DFT results

GGA-PBE gives the (10-10) facet of WAl5 (space group P6322) (12.8 Å slab) a calculated band gap Eg of 0.00 eV.
PBE+D3(BJ) predicts that a 2D sheet of PdTiMoS6 (space group Cm) (2-layer slab) has a calculated band gap Eg of 0.00 eV.
PBE0@PBE gives the (001) facet of m-zirconium dioxide (5.2 Å slab) a calculated band gap Eg of 6.60 eV. When bulk ZrO2 (monoclinic, P21/c) is measured, the band gap is 5.83 eV (direct).
GGA-PBE predicts that the (11-20) facet of Y2CSe (space group R-3m) (7.4 Å slab) has a calculated band gap Eg of 0.78 eV.
HSE predicts that GeBi2Se2Te2 (space group Pmm2) has a calculated band gap Eg of 0.17 eV.
GGA-PBE gives zinc-blende GaP (space group F-43m) a calculated band gap Eg of 1.56 eV. Experimentally, it has a band gap of 2.26 eV (zinc blende, indirect).
PBE+SOC predicts that a 2D sheet of In3Al2GaSe4Te2 has a calculated band gap Eg of 1.56 eV.
HSE06@PBE predicts that the (110) facet of 3C-silicon carbide (space group F-43m) (H-passivated thin film, t = 4.6 Å) has a calculated band gap Eg of 3.72 eV. Measurements on bulk SiC (3C, F-43m) find a band gap of 2.36 eV (approximate).
HSE06@PBE gives a (110) thin film of aluminum nitride (thickness ~11 Å, B replacing the outermost Al atoms) a calculated band gap Eg of 2.55 eV.
GGA-PBE predicts that tin(IV) sulfide (space group Fd-3m) has a calculated band gap Eg of 1.13 eV. As measured, SnS2 (P-3m1) has a band gap of 2.2 eV (298 K, direct).
PW91 predicts that a (100) film of HfO2 (about 7 Å thick, with Se for the outermost O) has a calculated band gap Eg of 0.00 eV.
PBE0@PBE gives Hf2SiGeO8 (space group Immm) a calculated band gap Eg of 4.07 eV.
r²SCAN predicts that inverse perovskite Ti3InN has a calculated band gap Eg of 0.00 eV.
HSE predicts that Y2GeSiO7 (space group Cm) has a calculated band gap Eg of 6.15 eV.
HSE predicts that BiSbSeTe2 (space group P2/m) has a calculated band gap Eg of 0.46 eV.
PBE0@PBE gives the (001) facet of Ruddlesden-Popper barium orthoplumbate (space group I4/mmm) (13.3 Å slab) a calculated band gap Eg of 3.38 eV. When bulk Ba2PbO4 (tetragonal, I4/mmm) is measured, the band gap is 1.7 eV (powder).
PBEsol+D3(BJ) gives the (0001) facet of 4H-copper (space group P63/mmc) (6.2 Å slab) a calculated band gap Eg of 0.00 eV. Measurements on bulk Cu (phase not stated) find a band gap of 0 eV (a metal, no gap).
HSE predicts that the (11-20) facet of B2NP (space group R3m) (8.7 Å slab) has a calculated band gap Eg of 1.15 eV.
DFT-LDA predicts that α-stannous oxide (space group P4/nmm) (remark: doubtful: so small a gap may close between the k-points) has a calculated band gap Eg of 0.02 eV. In the lab, it shows a band gap of 0.7 eV (indirect, optical absorption).
r2SCAN0 predicts that the (11-20) facet of silver cobalt oxide (space group R-3m) (8.5 Å slab) (remark: doubtful: the step to a band edge, which was taken from another method's bands, may not hold here) has a calculated band gap Eg of 3.17 eV.
HSE06@PBE gives CdSb-type zinc monoantimonide (remark: doubtful: the step to a band edge, which was taken from another method's bands, may not hold here) a calculated band gap Eg of 0.53 eV. Measurements on ZnSb (Pbca) find a band gap of 0.56 eV (298 K, from conductivity slope or optical absorption edge, not stated which).
GGA-PBE predicts that AlB2-type CaGa2 has a calculated band gap Eg of 0.00 eV.
PBE+D3(BJ) predicts that a 2D sheet of HfSSe (space group P3m1) (3-layer slab) has a calculated band gap Eg of 0.60 eV.
HSE06@PBE gives the (110) facet of calcium acetylide-I (space group I4/mmm) (16.2 Å slab) a calculated band gap Eg of 2.72 eV.